{"compound": "L12 CrPt3", "space_group": "Pm-3m", "system": "+1.5% biaxial strain in the (001) plane", "method": "DFT (LDA)", "volume [Å³ per atom]": 14, "experiment": "unstrained CrPt3 (Pm-3m): volume = 14.52 Å³/atom (diffraction)"}
{"compound": "As1 Au1 Ca1", "space_group": "P6̄m2, No. 187", "system": "+1.5% uniaxial strain along [1-100]", "method": "optPBE-vdW", "volume [Å³ per atom]": 24}
{"compound": "L10 VPt", "system": "+1% uniaxial strain along [001]", "method": "DFT-PBEsol", "volume [Å³ per atom]": 14, "experiment": "unstrained VPt (P4/mmm): volume = 14.08 Å³/atom (diffraction)"}
{"compound": "Au6 Nb2 Ta1", "space_group": "R3̄m, No. 166", "method": "DFT-r2SCAN", "volume [Å³ per atom]": 17}
{"compound": "alpha′-Ag3In", "space_group": "Pm-3m", "method": "PET-MAD-S 1.6 (machine-learned potential)", "volume [Å³ per atom]": 18, "experiment": "volume = 17.79 Å³/atom (diffraction)"}
{"compound": "B1 Cl1", "space_group": "P4₂/nmc, No. 137", "method": "PET-OMat-S+D3(BJ) (machine-learned potential)", "volume [Å³ per atom]": 22, "experiment": "volume = 22.29 Å³/atom (diffraction)"}
{"compound": "Cu2 Si2 Yb1", "space_group": "I4/mmm, No. 139", "method": "DFT-PBEsol", "volume [Å³ per atom]": 15}
{"compound": "C1 Ge6 Sn1", "space_group": "Cm, No. 8", "method": "BEEF-vdW", "volume [Å³ per atom]": 22}